Computed values

## cubic Lu2Ge3O9 (P2_13)
r2SCANh results
calculated lowest direct bandgap: 5.57 eV
density ρ: 5.57 g/cm³
ΔE vs. competing phases: 74 meV/atom

## tetragonal PdIBr (I-4)
an optimally tuned hybrid with spin-orbit coupling results
calculated E_g: 1.9 eV

## orthorhombic lead zirconate (Amm2), (010) slab
DFT (r2SCAN) results
surface energy: 1.2 J/m^2

## monoclinic Sr2GeI2 (C2/m), (100) slab
DFT (r2SCAN) results
surface energy: 0.2 J/m^2

## monoclinic Sc3Gd5O12 (P2_1/c)
DFT (r2SCAN) results
calculated E_g: 4.4 eV

## hexagonal AlTiOs2 (P6_3/mmc)
DFT (r2SCAN) results
volume: 16 Å^3/atom

## tetragonal Zr2RhMnTe2 (P-4m2)
a fit to the RPA's screening (on r2SCAN's bands) results
screening parameter: 1.41 Å⁻¹

## orthorhombic germanium selenide (Cmcm)
evGW0 from r2SCAN results
minimum direct band gap (evGW0): 1.02 eV
measured: GeSe (Pnma): smallest direct gap 1.15 eV (single crystal, room-temperature absorption)

## osarsite (OsAsS), temperature: 800
r2SCAN+rVV10 results
κ_L along the highest-κ direction at 800 K (r2SCAN, BTE): 15.54 W/m-K
isotopically pure average lattice thermal conductivity at 800 K (r2SCAN, BTE): 13.73 W/m-K
4-phonon to total scattering rate ratio for heat-carrying modes (phonon BTE, r2SCAN, 800 K): 3.8 %
cutoff MFP giving half of the total lattice thermal conductivity at 800 K by the BTE with the r2SCAN meta-GGA: 50.9 nm
κ_ph,a (800 K, r2SCAN BTE): 13.40 W/m-K
lattice thermal conductivity along the b axis at 800 K (BTE, r2SCAN): 12.36 W/m-K

## orthorhombic ordered K0.5Na0.5GaBiSb3 (Pmn2_1)
r2SCAN+rVV10 results
density ρ: 5.87 g/cm³
ΔE vs. competing phases: 8 meV/atom
cohesion energy: 2.75 eV/atom

## cubic GeTe3O8 (Ia-3)
DFT (r2SCAN) results
K_0: 45 GPa

## tetragonal ThPt2Se4 (I4_1/a)
DFT (r2SCAN) results
volume: 23 Å^3/atom

## BaGa2O4 (P21)
TASK results
calculated E_g: 5.2 eV

## Nb2OTe4Cl10 (P-1)
hybrid DFT (HSE06) results
calculated lowest direct bandgap: 1.61 eV

## orthorhombic Ni4TiH (Cmmm)
DFT (r2SCAN) results
volume: 10 Å^3/atom

## stannite ZnAg2SiSe4 (I-42m)
hybrid DFT (HSE06) results
calculated lowest direct bandgap: 1.48 eV

## orthorhombic GaZnScGe (Pmmm)
DFT (r2SCAN) results
K_0: 86 GPa

## MnIr4Ga6Ge2 (I4122), double counting: fixed, bands: r2scan, kelvin: 600
r2SCAN+DMFT at 600 K with a fixed double counting, paramagnetic, with an assumed rate for phonons results
DMFT resistivity at 600 K: 348 uOhm cm

## Ni2ZrAl (Fm-3m), (331) surface, no spin
DFT (r2SCAN) results
surface energy: 2.0 J/m^2

## tetragonal Zn2Ag3Fe3 (P4/mmm)
DFT (r2SCAN) results
remark: the magnetic order is undecided
total magnetic moment per atom: 0.0 Bohr magnetons per atom

## Fe3Ge2O8 (P21/c)
r2SCAN+U results
phonon mean free path at 50% cumulative lattice thermal conductivity at 300 K (BTE, r2SCAN+U): 70.4 nm
four-phonon contribution to the total scattering rate of heat-carrying phonons at 300 K (BTE, r2SCAN+U): 3.2 %

## orthorhombic RhAc2YO7 (Cmcm)
DFT (r2SCAN) results
volume: 14 Å^3/atom

## Cu7MgGe8O24 (P2/m)
DFT (PBEsol) results
density ρ: 4.83 g/cm³
ΔE vs. competing phases: 83 meV/atom

## trigonal Fe4Mn3V2Si3 (P-3m1)
DFT (r2SCAN) results
remark: the magnetic order is undecided
total magnetic moment per atom: 0.2 Bohr magnetons per atom